When cubic InCr6P [Pm-3, no. 200] is calculated with DFT-PBEsol, the average volume per atom is 12.1 Å3/atom.
When monoclinic Nb13CuO33 [C2/m, no. 12] ((100) biaxial strain, ε = +4.5%) is calculated with DFT (r2SCAN), the average volume per atom is 15.0 Å3/atom. Experimentally, unstrained Nb13CuO33 (C2/m) has a volume of 14.04 Å³/atom (294 K, diffraction).
We ran hybrid DFT (HSE06) on ScHfAu4Si2 [Amm2] and found that its average volume per atom is 17.5 Å3/atom.
We ran TM on rhombohedral V3TaO8 [R-3, no. 148] and found that its average volume per atom is 9.6 Å3/atom.
We ran DFT-PBEsol on orthorhombic AlPbZnZr [Pmmm, no. 47] and found that its average volume per atom is 19.2 Å3/atom.
When monoclinic SiSbTe3 [Cm, no. 8] (Cm-type order, 33% pairs of dissimilar atoms) is calculated with rev-vdW-DF2, the average volume per atom is 29.0 Å3/atom.
We ran MEAM (force field) on cubic FeMn3Co4 [Im-3m, no. 229] and found that its average volume per atom is 11.5 Å3/atom.
We ran DFT (r2SCAN) on tetragonal PbMn3 [P4mm, no. 99] and found that its average volume per atom is 17.9 Å3/atom.
We ran DFT (r2SCAN) on monoclinic Ru5Nb4Ta [P2/m, no. 10] (at 5 GPa) and found that its average volume per atom is 15.5 Å3/atom.
When orthorhombic Sn3Cu2Ag2Pd5 [Imm2, no. 44] is calculated with DFT-PBEsol, the average volume per atom is 15.9 Å3/atom.
When tetragonal Ga5AuRu4 [P4/mmm, no. 123] is calculated with PET-MAD-S 1.6 (machine-learned potential), the average volume per atom is 14.0 Å3/atom.
When rhombohedral MnIn3Mg2S8 [R-3m, no. 166] (at 1 GPa) is calculated with DFT (r2SCAN), the average volume per atom is 21.4 Å3/atom.
When tetragonal CoRuSc4 [I422, no. 97] (at 4 GPa) is calculated with DFT-PBEsol, the average volume per atom is 17.9 Å3/atom.
When Ca2VO4 [I-42d] (no spin) is calculated with SCAN+rVV10, the average volume per atom is 14.6 Å3/atom.
When Sr2CuO2I [R-3m] is calculated with DFT-PBEsol, the average volume per atom is 23.2 Å3/atom.
We ran PET-MAD-S 1.6 (machine-learned potential) on monoclinic TlAuI4 [C2/m, no. 12] and found that its average volume per atom is 41.7 Å3/atom.